Simulation summary

| crystal | symmetry | method | V/N [Å^3/atom] | measured |
|---|---|---|---|---|
| OsCa3N3 | P6_3/m | r2SCAN meta-GGA | 16.7 | - |
| PdCaTe | P6_3mc | r2SCAN meta-GGA | 24.1 | - |
| Zn5Ni5Sr2 | Pmmm | r2SCAN meta-GGA | 15.8 | - |
| Tl6PaCl12 | R-3 | r2SCAN+rVV10 | 32.2 | - |
| RaNa2As4 | C2/c | r2SCAN+rVV10 | 27.0 | - |
| AuMn2Br8 | C2/m | r2SCAN+U+rVV10 | 30.0 | - |
| Fe10Cr2Y | Immm | r2SCAN meta-GGA | 13.3 | - |
| Ru2AlSi | P4/mmm | r2SCAN meta-GGA | 12.7 | - |
| Zn2PtSr | Pnma | r2SCAN meta-GGA | 20.4 | - |
| BaCuSi2O6 | I41/acd | r2SCAN+U | 14.0 | volume = 14.07 Å³/atom (293 K, diffraction) |
| AlNi2Y | R-3m | r2SCAN meta-GGA | 16.7 | - |
| NdSb | P4/mmm | r2SCAN+rVV10 | 28.6 | NdSb (Fm-3m): volume = 31.70 Å³/atom (diffraction) |
| Zr3CTe | Cmcm | r2SCAN meta-GGA | 18.9 | - |
| Zn2Pt2ScCa | P-3m1 | r2SCAN meta-GGA | 19.2 | - |
| CuRa2PoO6 | I4/mmm | r2SCAN meta-GGA | 15.0 | - |
| LiIrS2O8 | C2/m | r2SCAN meta-GGA | 11.1 | - |
| In3Ir2Sr3 | Cmcm | r2SCAN meta-GGA | 27.3 | - |
| VNiZn2 | P4mm | r2SCAN meta-GGA | 12.8 | - |
| La3Au2In3 | P-62m | r2SCAN meta-GGA | 27.8 | - |
| Sn2GaZr6 | P-62m | r2SCAN meta-GGA | 22.3 | - |
| ZrBa2O3 | Immm | r2SCAN meta-GGA | 19.2 | - |
| MnPt2Ge | Cmcm | r2SCAN meta-GGA | 15.7 | - |
| Co3RuS8 | R-3 | r2SCAN meta-GGA | 14.3 | - |
| Sm3Si2O6Cl5 | C2/m | r2SCAN meta-GGA | 20.4 | - |
| TaBa3RbO6 | R-3c | r2SCAN meta-GGA | 17.9 | - |
| MnAl2I6Br2 | C2/m | r2SCAN+U+rVV10 | 37.8 | - |
| Mn2Co | I4/mmm | r2SCAN meta-GGA | 12.5 | - |
| LuPSe4 | P-1 | r2SCAN+rVV10 | 26.3 | - |
| K2Al2O(PO4)2 | P-1 | r2SCAN meta-GGA | 14.7 | - |
| Cs6PtSb2 | R-3m | r2SCAN+rVV10 | 43.7 | - |
| Pb5BaBr12 | C2/m | r2SCAN+rVV10 | 36.0 | - |
| Ag5PSe4Cl2 | Amm2 | r2SCAN meta-GGA | 23.6 | - |